cassiterite (SnO2), initial structure: rutile; DFT-PBEsol (remark: doubtful); calculated band gap Eg 0.92 eV [measured: band gap 3.6 eV (bulk)]
LiBGeO4 (No. 82), at a pressure of 1.5 GPa; GLLB-SC; calculated band gap Eg 7.92 eV
Cu2O (No. 224); DFT-HSE06; calculated band gap Eg 1.76 eV [measured: band gap 2.17 eV (cuprite, single crystal, 1.2 K, optical absorption)]
zinc-blende Si0.5Ge0.5, at a pressure of 1 GPa; DFT-PBEsol; calculated band gap Eg 0.45 eV [measured: Si0.5Ge0.5 (alloy, amorphous): optical gap 1.43 eV (film, hydrogenated a-Si,Ge:H, about 50 at.% Ge, magnetron sputtered, Tauc plot)]
rock-salt SrS, at a pressure of 1 GPa; DFT-r2SCAN; calculated band gap Eg 2.91 eV [measured: SrS (face-centred cubic, Fm-3m) at ambient pressure: band gap 4.3 eV]
PtNiAl3 (No. 156); DFT-PBEsol; calculated band gap Eg 0.00 eV
ordered ZnS0.5Se0.5 (No. 156); HSE06@PBE; calculated band gap Eg 2.64 eV
marcasite-type OsP2; GW (G0W0 from LDA) (remark: doubtful: the step to a band edge, which was taken from another method's bands, may not hold here); calculated band gap Eg 0.63 eV [measured: optical gap 1.2 eV (at 300 K, by optical reflectance, on a polycrystal)]
Mg3Sb2 (C2/m); HSE06@PBE; calculated band gap Eg 0.54 eV [measured: Mg3Sb2 (P-3m1): band gap 0.8 eV]
zinc-blende BeTe, (001) biaxial strain, ε∥ = +2.25%, ε⊥ = 0; GW (G0W0 from PBE); calculated band gap Eg 2.70 eV [measured: unstrained BeTe (F-43m): band gap 2.8 eV (indirect)]
CaAuSb (No. 216), in the CaAuBi lattice; DFT-HSE06; calculated band gap Eg 0.00 eV
TiGe (No. 186), in the SnGe lattice; SCAN; calculated band gap Eg 0.71 eV
ordered Sc0.5Al0.5N (No. 115); DFT-PBEsol; calculated band gap Eg 2.08 eV
cadmoselite (CdSe), at a pressure of 3 GPa; revPBE; calculated band gap Eg 0.75 eV [measured: CdSe (α, P63mc) at ambient pressure: band gap 1.74 eV (298 K)]
KYTe2 (No. 166); DFT-PBEsol; calculated band gap Eg 1.10 eV
TiGa2 (No. 191); DFT (LDA); calculated band gap Eg 0.00 eV
lime (CaO), at a pressure of 5 GPa; PBE+D3; calculated band gap Eg 3.60 eV [measured: CaO (Fm-3m) at ambient pressure: band gap 7.0 eV]
CaC2-type BaO2, biaxial ε∥ = -2.4%, (001) plane; PBE0@PBE; calculated band gap Eg 4.78 eV
B1 LiCl, (001) biaxial strain, ε∥ = +3.6%, ε⊥ = 0; HSE06@PBE; calculated band gap Eg 7.41 eV [measured: unstrained LiCl (rock-salt, Fm-3m): band gap 9.5 eV (approximate)]
stishovite (SiO2), uniaxial strain ε = +2% along [100]; DFT-PBEsol; calculated band gap Eg 5.40 eV [measured: unstrained SiO2 (P42/mnm): optical gap 8.75 eV (single crystal, 290 K, optical absorption threshold)]
B2 RuAl, uniaxial strain ε = +1.6% along [110]; DFT (LDA); calculated band gap Eg 0.00 eV [measured: unstrained RuAl (Pm-3m): band gap 0 eV (metallic, no gap)]
cooperite (PtS), (001) biaxial strain, ε∥ = -3%, ε⊥ = 0; GW (G0W0 from PBE); calculated band gap Eg 0.95 eV [measured: unstrained PtS (P42/mmc): optical gap 0.8 eV (300 K, direct)]
ordered Sc0.5In0.5N (No. 156); DFT-r2SCAN; calculated band gap Eg 1.85 eV
Sn3SiO8 (Immm); DFT (LDA); calculated band gap Eg 1.67 eV
Heusler LiPd2Ge, uniaxial strain ε = -3% along [001]; DFT-PBE; calculated band gap Eg 0.00 eV [measured: unstrained LiPd2Ge (Fm-3m): band gap 0 eV (a metal, no gap)]
ordered Sn0.25Si0.75 (No. 156); WC; calculated band gap Eg 0.00 eV
KTaO3 (No. 221), at a pressure of 2 GPa; TASK; calculated band gap Eg 3.19 eV [measured: KTaO3 (perovskite, Pm-3m) at ambient pressure: band gap 3.6 eV]
wurtzite HgS (No. 186), in the CdS lattice; DFT-PBEsol; calculated band gap Eg 0.00 eV [measured: unstrained HgS (α (trigonal)): band gap 2.0 eV]
NaNCO (R3m), at 8 GPa; GLLB-SC; calculated band gap Eg 8.07 eV
RhAl3 (No. 221); optB88-vdW; calculated band gap Eg 0.00 eV
Ca2ZnN2 (No. 139), at a pressure of 16 GPa; HSEsol; calculated band gap Eg 1.22 eV [measured: Ca2ZnN2 (I4/mmm): optical gap 1.6 eV (roughly, an indirect gap, at 300 K, by diffuse reflectance, on a polycrystal)]
2H-Si, at a pressure of 8 GPa; HSE06@PBE; calculated band gap Eg 0.80 eV [measured: Si (4H, P63/mmc) at ambient pressure: optical gap 1.2 eV (single crystal)]